DFT results

Compound  Space group  System  Method  Remark  Result  expt.
orthorhombic Hf$_2$MoN$_3$  Immm, #71  -  r2SCAN  -  density of states N(E) averaged over approximately E$_F$ ± 0.2 eV 0.351 states/eV per atom  -
L10 FePt  P4/mmm, #123  (110) plane strained biaxially by -3%  PBEsol  not the ground state  density of states N(E) averaged over approximately E$_F$ ± 0.4 eV 1.074 states/eV per atom; maximum local spin moment 2.766 μB; strain-induced change in total energy 25.76 meV atom⁻¹; average in-plane normal stress (+ tensile, − compressive) -11.01 GPa  FePt (P4/mmm): ordered moment 2.8 μB (for Fe, by neutron diffraction, on a bulk sample)
tetragonal AgCeCuGe$_2$  I$\bar{4}$m2, #119  -  PBEsol  -  magnetic moment per atom 0.15 μB/atom  -
monoclinic H$_2$KLiO$_2$  Pm, #6  -  PBEsol  -  mean K-site bond distance (CN = 14) 2.865 Å  -
W2MoCrN4  P3m1  +2% biaxial strain in the (10-10) plane, other dimensions held  PBE  doubtful  density of states N(E) averaged over approximately E$_F$ ± 0.2 eV 0.495 states/eV per atom; strain-induced change in total energy 19.81 meV atom⁻¹; average in-plane normal stress (+ tensile, − compressive) 15.65 GPa  -
hexagonal As$_2$PYZn$_3$  P$\bar{6}$m2, #187  -  LDA  -  unit cell dimension a 4.391 Å; lattice parameter c 10.29 Å; mass density 4.503 g/cm³; mean distance to the closest neighbouring atom 2.367 Å; distance from zinc to the closest atom in its first coordination shell 2.264 Å; longest Zn bond length in the first coordination shell 2.578 Å  -
tetragonal AgInS$_4$Zn$_2$  I$\bar{4}$2m, #121  -  PBEsol  -  CBM effective mass 0.13 m_e  -
tetragonal NiW  P4/mmm, #123  -  PBEsol  -  ΔE$_f$ 0.04 eV/atom  -